Calculated properties

compound	space group	system	expt.	functional	remark	result
ZnCdP₄	Pc, No. 7	-	-	r²SCAN	doubtful	directionally averaged hole effective mass (harmonic mean) 0.597 m₀
Zn₂AlBiO₆	R3, No. 146	-	-	MACE-MPA-0 (machine-learned potential)	without LO-TO splitting	maximum zone-center phonon frequency (no LO-TO splitting) 566 cm⁻¹
Mg₃O₂Se	Immm, No. 71	-	-	r2SCAN+D3(BJ)	doubtful	directionally averaged hole effective mass (harmonic mean) 0.455 m₀
LiSnN	P63mc	on the lattice of LiGeN	-	r2SCANh	-	computed Eg (direct) 1.816 eV
Li₂RuBr₆	R3̄, No. 148	-	-	r2SCAN+rVV10	-	enthalpy of formation -1.18 eV per atom
Ca₂Pt₃Zn	R3̄m, No. 166	-	-	r²SCAN	-	D(E) averaged from about 0.2 eV below to about 0.2 eV above EF 0.297 states/eV per atom; direction-averaged Drude plasma frequency 3.939 eV; in-plane Drude plasma frequency 3.578 eV; intraband plasma energy for polarisation parallel to the c axis 4.578 eV; orientation-averaged ρλ product 20.62 10⁻¹⁶ Ω m²; basal-plane ρλ 23.51 10⁻¹⁶ Ω m²
AcCuF₆	C2/m, No. 12	at 5 GPa	-	GGA-PBEsol	-	net magnetization 0.00 μB per atom
Pd5Cu	P4/mmm	-	-	HSE	-	enthalpy of formation -0.07 eV per atom
ε-FeSi-type NiSi	-	uniaxial strain ε = +2.4% along [001]	unstrained NiSi (Pnma): band gap 0 eV (a metal, no gap)	GGA-PBEsol	-	computed band-gap energy 0.00 eV
HgMgSe₂	Pmc2₁, No. 26	-	-	DFT-LDA	without LO-TO splitting	maximum zone-center phonon frequency (no LO-TO splitting) 293 cm⁻¹
Fe9Sn2Si	Immm	-	-	MACE-MPA-0 (machine-learned potential)	-	polycrystalline transverse sound velocity 2.656 km s⁻¹; ΘD (elastic) 379.2 K
GeSi2	I41/amd	+2.4% biaxial strain in the (001) plane	-	r²SCAN	-	a-axis length 3.990 Å; c-axis lattice parameter 16.22 Å; density ρ 3.313 g/cc; average nearest-neighbor distance 2.398 Å; distance from silicon to the closest atom in its first coordination shell 2.386 Å; maximum first-shell bond length around silicon 2.422 Å
Mg₃Hf₂ZrIr₃In₃	Imm2, No. 44	-	-	DFT-LDA	doubtful	directionally averaged hole effective mass (harmonic mean) 0.551 m₀
IrN2	P21/c	+1.5% uniaxial strain along [100]	-	HSE	-	lowest optical-branch frequency at the BZ center (negative for an imaginary mode) 181.2 cm⁻¹
Ca₄O₄Br₃Cl	Cm, No. 8	-	-	rVV10	doubtful	CBM effective mass 1.35 m₀
SrGa2	P6/mmm	-	-	r²SCAN	-	D(E) averaged from about 0.2 eV below to about 0.2 eV above EF 0.397 states/eV per atom; mean carrier speed at the Fermi energy 5.675 10⁵ m/s; direction-averaged Drude plasma frequency 3.903 eV; in-plane Drude plasma frequency 4.372 eV; intraband plasma energy for polarisation parallel to the c axis 2.731 eV; orientation-averaged ρλ product 20.96 10⁻¹⁶ Ω m²